Calculated properties

When Hf(SeO3)2 (space group P21/c) (ion: Mn4+) is calculated with a hybrid's calculation of manganese's light (HSE06 ΔSCF on r2SCAN+U's structure, scaled to measurement), the photon energy of the ²E_g → ⁴A_2g line of tetravalent manganese is 1.83 eV.